CuGa4Ni2 (space group P4/mmm); r²SCAN; incompressibility: 132 GPa
Be6Fe6Sc (space group Immm); r²SCAN; E_form: 0.1 eV per atom
Cl3CsZn (space group Pm-3m); r2SCAN+rVV10; E_form: -1.8 eV per atom
Li2ZnIn2S5 (space group P-1); r2SCAN+rVV10; E_form: -1.0 eV per atom
SbTe2Tl (space group C2/c); r2SCAN+rVV10; density: 6.87 g/cm3; crystal binding energy relative to isolated atoms: 2.73 eV per atom; DOS at the Fermi level: 0.027 per eV per atom [observed: SbTe2Tl (R-3m): density 7.34 g/cm³ (X-ray density)]
BrN3Sr (space group P2_1/m); HSE; volume: 19 A^3/atom
PrBO3 (space group Pnma); r2SCAN+rVV10; density: 5.58 g/cm3; formation energy with respect to competing phases: -88 meV per atom
Cl2HTm (space group P6_3/mmc); optB86b-vdW (remark: 4f levels left out); theoretical isolated monolayer bandgap: 4.58 eV
F6IrLiPb (space group R3); r²SCAN; density: 6.99 g/cm3; formation energy with respect to competing phases: 62 meV per atom; crystal binding energy relative to isolated atoms: 4.10 eV per atom
C3MoTa2W (space group P3m1); GGA-PBE; magnetic moment per atom: 0.0 Bohr magnetons per atom
FeO5SiTi (space group Cc); r²SCAN; E_form: -2.7 eV per atom
PdCuPb (space group Cmcm); r²SCAN; magnetic moment per atom: 0.0 Bohr magnetons per atom
Ag3F8 (space group C2/m); r²SCAN; volume: 17 A^3/atom [observed: Ag3F8 (P21/c): volume 13.71 Å³/atom (diffraction)]
CrCs2I4 (space group P2_1/m); GGA-PBE; E_form: -1.0 eV per atom
CaNb3O6 (space group P6_322); r²SCAN; volume: 13 A^3/atom
CrF3O3W (space group R3); r2SCAN+U; magnetic moment per atom: 0.0 Bohr magnetons per atom
CCa3N2Te2 (space group C2/m); r²SCAN; ε∞ (r2SCAN): 4.93
H3MnRh (space group R-3c); r²SCAN; density: 6.68 g/cm3; formation energy with respect to competing phases: 13 meV per atom; crystal binding energy relative to isolated atoms: 3.29 eV per atom; DOS at the Fermi level: 0.22 per eV per atom
AlCu2GaSe4 (space group I-4); r²SCAN; ε∞ (r2SCAN): 8.07 [observed: CuAl0.5Ga0.5Se2 (alloy, I-42d): electronic permittivity 5.44 (single crystal, along c, from reflectivity at 3000-4000 cm-1, infrared reflectivity)]
AsCo2O8V (space group Amm2); r2SCAN+U; volume: 12 A^3/atom
pyrite-type SiP2 (space group Pa-3), no spin; r²SCAN; G: 89 GPa; tensile modulus: 214 GPa
MnCoNi2B4 (space group Pmm2); r²SCAN; density: 7.16 g/cm3; formation energy with respect to competing phases: 32 meV per atom; crystal binding energy relative to isolated atoms: 5.54 eV per atom; DOS at the Fermi level: 0.36 per eV per atom
FeH7Sc (space group R3m); r²SCAN; density: 2.86 g/cm3; formation energy with respect to competing phases: 47 meV per atom; crystal binding energy relative to isolated atoms: 3.00 eV per atom
AuCuI2 (space group Ibam); r2SCAN+rVV10; volume: 30 A^3/atom
URu3B2 (space group P6/mmm); r²SCAN; magnetic moment per atom: 0.2 Bohr magnetons per atom
BrMgNZn (space group Pnma); r²SCAN; density: 4.04 g/cm3; formation energy with respect to competing phases: -34 meV per atom; crystal binding energy relative to isolated atoms: 3.23 eV per atom
OTl (space group R-3m); HSE06+D3; E_form: -0.6 eV per atom
KAlO2 (space group Pna21); r²SCAN; magnetic moment per atom: 0.0 Bohr magnetons per atom
Ta8TeTi (space group P4/nmm), compare: mixture; RPBE against the same mixture; RPBE reaction energy for formation from the competing phases: 24 meV per atom
Cs3SbO4 (space group I-42m); HSE; theoretical bandgap energy: 4.3 eV
Ni5Sb (space group C2/m); GGA-PBEsol; volume: 12 A^3/atom
NdMnReO6 (space group P312); r2SCAN+U (remark: 4f moments left out); largest atomic magnetic moment: 4.09 Bohr magnetons; net magnetization: 0.48 T; energy of the lowest non-ferromagnetic order relative to the ferromagnetic state: 1 meV per magnetic atom